HSE predicts that NiPtTi₂Ge₂ (R3m) (-2% uniaxial strain along [0001]) has a calculated smallest direct gap of 1.703 eV.
HSE gives zinc-blende CdSe (F4̄3m) (-1.5% biaxial strain in the (111) plane) a calculated smallest direct gap of 1.493 eV. As measured, unstrained CdSe (zincblende, F-43m) has a band gap of 1.7 eV (300 K).
B1WC gives Cu2HgTiS4 (I-42m) a calculated smallest direct gap of 1.535 eV.
r2SCANh gives Al₃InSb₂As₂ (Cm) (-1.6% biaxial strain in the (010) plane) a calculated smallest direct gap of 0.849 eV.
GGA-PBEsol gives In₂Sr₂O₅ (C2/m) a calculated smallest direct gap of 1.925 eV.
HSE gives ordered In₀.₆Al₀.₄P (I4̄m2) (+2% biaxial strain in the (001) plane) a calculated smallest direct gap of 1.988 eV. Measurements on In0.6Al0.4P (alloy, P63mc) find a band gap of 2.23 eV (nanostructure, 300 K, photoluminescence).
HSE gives GaAl2PAs2 (I-4m2) a calculated smallest direct gap of 2.201 eV.
rVV10 predicts that GaOF (R3m) (at 6 GPa) has a calculated smallest direct gap of 2.951 eV.
GGA-PBEsol predicts that AgCs₂Cl (P4/mmm) has a calculated smallest direct gap of 1.333 eV.
r²SCAN predicts that CdMg₂O₃ (P3̄m1) has a calculated smallest direct gap of 2.826 eV.
DFT-LDA gives Ga3AlAsSb3 (Pmm2) (remark: doubtful: the gap is so narrow that the bands may be crossed or inverted) a calculated smallest direct gap of 0.054 eV.
r2SCANh gives Ag2CdSnS2Se2 (Fmm2) a calculated smallest direct gap of 0.876 eV.
mBJ predicts that ordered AlP₀.₈As₀.₂ (I4̄) (at 2 GPa) has a calculated smallest direct gap of 2.683 eV.
HSE predicts that NaLiGa2Se4 (I-4) has a calculated smallest direct gap of 3.026 eV.
HSE gives SnTlScBr₆ (P312) a calculated smallest direct gap of 3.645 eV.
GW (G₀W₀@r2SCAN) predicts that SrCaAgAs (F-43m) has a calculated smallest direct gap of 0.289 eV.
HISS gives PbSiO₄ (Cmmm) a calculated smallest direct gap of 2.800 eV.
HSE gives Al4SiC4 (P63mc) (+0.75% biaxial strain in the (0001) plane) a calculated smallest direct gap of 2.655 eV, an energy relative to the unstrained cell of 1.896 meV/atom and a mean in-plane stress, positive in tension of 3.579 GPa. When unstrained Al4SiC4 (hexagonal wurtzite-type Al4SiC4, P63mc) is measured, the smallest direct gap is 3.2 eV (phase modulated spectroscopic ellipsometry).
r2SCAN+rVV10 predicts that AgBC₄N₄ (P4̄3m) (-2% uniaxial strain along [001]) has a calculated smallest direct gap of 4.619 eV.
rSCAN gives CuCsS (P6₃/mmc) a calculated smallest direct gap of 0.911 eV.
B3LYP predicts that GaPS₂TeSe (P1) has a calculated smallest direct gap of 2.979 eV.
GW (G₀W₀@r2SCAN) gives AgZnCl₃ (P3̄1m) a calculated smallest direct gap of 4.470 eV.
DFT-LDA predicts that 15R-SiC (+1.6% uniaxial strain along [11-20], other dimensions held) has a calculated smallest direct gap of 3.186 eV. When unstrained SiC (3C, F-43m) is measured, the smallest direct gap is 6.0 eV (298 K).
TASK gives InTlK₂Cl₈ (I4̄) a calculated smallest direct gap of 3.603 eV.